Compound & Symmetry & Case & Functional & Remark & Result & experimental value \\
\hline
orthorhombic Ti$_5$SiSb$_3$ & Pnma, #62 & - & DFT (r2SCAN) & the magnetic order is undecided & maximum local magnetic moment 0.08 μ_B; net magnetization 0.01 T; magnitude of the spin polarisation P at the Fermi energy 2 %; energetic preference for ferromagnetism over the lowest-lying alternative ordering 0.0 meV per magnetic atom & - \\
tetragonal La$_2$BaTl$_2$O$_7$ & P4$_2$/mnm, #136 & - & hybrid DFT (HSE06) & - & computed band-gap energy 1.48 eV & - \\
cubic CuCsTeS$_3$ & P2$_1$3, #198 & - & r²SCAN+rVV10 & - & volume per atom 30.5 Å3/atom & - \\
tetragonal GaNi$_2$Si$_3$ & P4$_2$/mcm, #132 & - & DFT (r2SCAN) & - & total magnetic moment per atom 0.00 μ_B/atom & - \\
LiSr3NH4 & I4/mcm & - & DFT (r2SCAN) & - & ρ 3.53 g/cc; ΔE vs. competing phases 100 meV per atom; cohesion energy 2.92 eV atom⁻¹ & - \\
orthorhombic AuNiCa$_2$ & Pmma, #51 & - & DFT (r2SCAN) & - & total magnetic moment per atom 0.00 μ_B/atom & - \\
monoclinic SnCa$_7$Ge$_{12}$O$_{32}$ & Cm, #8 & gap: HSE06, wavelength: 589, thickness: 500 & an independent-particle absorption spectrum (r²SCAN, shifted to HSE06's gap) & - & computed offset of the absorption edge above E$_g$ 0.28 eV; index of refraction n for 589 nm light 1.91; birefringence Δn at 589 nm 0.033 & - \\
Zr6Al6Sn2C9 & R-3m & no spin & r²SCAN+rVV10 & - & volume per atom 13.6 Å3/atom & - \\
orthorhombic PdF$_4$(011) surface & Fdd2, #43 & - & r²SCAN+rVV10 & may be polar & surface energy 0.54 J/m^2 & - \\
monoclinic W$_3$Ga$_2$Li$_2$TeO$_{16}$ & P2, #3 & - & DFT (r2SCAN) & - & optical dielectric constant calculated with r2SCAN 4.41 & - \\
cubic Co$_3$Ba$_4$IO$_{12}$ & Im-3, #204 & - & r²SCAN+U & - & ρ 6.42 g/cc; ΔE vs. competing phases 54 meV per atom & - \\
zincblende MgTe & - & start: r²SCAN & GW (G0W0@r²SCAN) & - & computed band-gap energy 4.13 eV & band gap = 3.6 eV \\
Fe3Pt2Al & P2/m & - & DFT (r2SCAN) & - & ρ 11.97 g/cc; ΔE vs. competing phases 112 meV per atom; cohesion energy 5.22 eV atom⁻¹; Fermi-level density of states 0.52 per eV per atom & - \\
orthorhombic ordered Mg$_{0.75}$Zn$_{0.25}$O(010) surface & Cmmm, #65 & - & DFT (r2SCAN) & - & surface energy 1.02 J/m^2 & - \\
tetragonal Ba$_4$Sb$_2$Te(211) surface & I-42d, #122 & - & r²SCAN+rVV10 & perhaps lowered by a distortion & surface energy 0.63 J/m^2 & - \\
tetragonal Ni$_2$NbSi$_2$ & I4/mmm, #139 & - & DFT (r2SCAN) & - & formation energy per atom -0.60 eV atom⁻¹ & - \\
orthorhombic AuCs$_2$F(001) surface & Pnma, #62 & - & r²SCAN+rVV10 & - & ionization energy 4.15 eV & - \\
cubic TaAlSrBaO$_6$ & F-43m, #216 & neutral oxygen vacancy defect, O-rich & DFT (r2SCAN) & - & energy of formation 7.04 eV & - \\
Ga3AsSe3 & Cm & (310) surface & r²SCAN+rVV10 & - & surface energy 0.65 J/m^2 & - \\
orthorhombic PdSe$_2$ & - & - & r²SCAN+rVV10 & - & E$_{exf}$ 26.6 meV Å⁻²; exfoliation energy per unit area without the van der Waals term 9.4 meV Å⁻² & - \\
tetragonal LiOH & P4/nmm, #129 & - & hybrid DFT (HSE06) & - & computed band-gap energy 6.11 eV & - \\
orthorhombic Cu$_2$BaO$_4$ & Cmmm, #65 & - & r²SCAN+U & - & total magnetic moment per atom 0.00 μ_B/atom & - \\
tetragonal Mg$_2$RbAsI$_2$ & P-4m2, #115 & tellurium-for-iodine substitution & the study of a defect (r²SCAN+rVV10, against HSE06's band edges, with one trapped carrier's self-interaction removed) & - & defect formation energy (DFE) with E$_F$ at the center of the band gap, under defect-favoring growth conditions 0.26 eV; peak position of the acceptor luminescence band 1.41 eV; classical capture barrier height in the configuration coordinate diagram 1.26 eV & - \\
monoclinic La$_2$O$_6$S & C2/c, #15 & - & an optimally tuned hybrid (PBE-based, with a spin-orbit correction) & - & computed E$_g$^dir − E$_g$ (optimally tuned hybrid) 0.18 eV & - \\